formula	space group	experiment	functional	volume [Å³ per atom]
Ca10V6O25	P1	-	DFT (r2SCAN)	13.8
HfSiW	Pnma	-	DFT (r2SCAN)	16.4
BaCNNb	Cmce	-	DFT (r2SCAN)	20.0
Ta8Si3B12	P-62m	-	DFT (r2SCAN)	11.1
TiTlV$_2$W$_4$	I4/mmm	-	DFT (r2SCAN)	16.6
B$_3$Co$_4$Pt	I4/mcm	-	DFT (r2SCAN)	9.3
NaIr2ZnGe2	P4/nmm	-	r2SCAN+rVV10	17.4
Co$_3$FeTi$_2$	R$\bar{3}$m	-	DFT (r2SCAN)	12.7
Fe$_3$GaGe$_2$	P6/mmm	-	DFT (r2SCAN)	14.5
Li$_4$OSr	Pmmm	-	DFT (r2SCAN)	20.4
PaSeSi	P4/nmm	-	DFT (r2SCAN)	21.6
CuGeZr	Pnma	-	DFT (PBEsol)	15.8
Sc3HfC3	I4132	-	DFT (LDA)	14.0
tricopper arsenide (Cu$_3$As)	P6$_3$/mmc	Cu3As (P-3c1): volume = 13.48 Å³/atom (diffraction)	DFT (PBEsol)	12.6
Ca3WO6	R-3	Ca3WO6 (P21/c): volume = 12.91 Å³/atom (diffraction)	DFT (PBEsol)	13.7
Ca$_3$O$_{13}$Sr$_2$V$_3$	P$\bar{1}$	-	r2SCAN+U	14.1
C$_6$Na	P6/mmm	-	DFT (r2SCAN)	10.4
La4CuAu2As8	P2	-	DFT (r2SCAN)	23.5
AgAu$_3$Ni$_2$Pd$_4$	C2/m	-	DFT (r2SCAN)	15.2
Ag$_2$Ga	P$\bar{6}$2m	-	DFT (r2SCAN)	16.8
NaZn2Ta2F15	R-3c	-	DFT (r2SCAN)	14.4
GaGe$_3$LiP$_4$	P2$_1$/m	-	DFT (r2SCAN)	21.5
CsNb5W4Si18N36	P-6	-	DFT (r2SCAN)	13.6
Cu$_4$Ga$_4$P$_{12}$S$_4$Si$_7$	P$\bar{4}$	-	hybrid DFT (HSE06)	18.8
Be$_2$CuGaHgTe$_5$	C222$_1$	-	r2SCAN+rVV10	26.4
CoNiTaTe$_2$	Pnma	-	r2SCAN+rVV10	19.7
Al$_7$C$_8$Nb$_{16}$P	P$\bar{6}$m2	-	DFT (r2SCAN)	14.4
TiIr	P4/mmm	volume = 14.74 Å³/atom (diffraction)	DFT (r2SCAN)	14.9
lutetium sulfide (Lu$_2$S$_3$)	R$\bar{3}$m	-	rev-vdW-DF2	23.6
Bi$_2$Rh$_5$Ta	I4/mmm	-	DFT (r2SCAN)	19.7
BC$_2$PSi$_2$	Cmc2$_1$	-	DFT (r2SCAN)	10.8
AlAs$_2$Cs$_2$Li	P$\bar{4}$m2	-	optB86b-vdW	27.9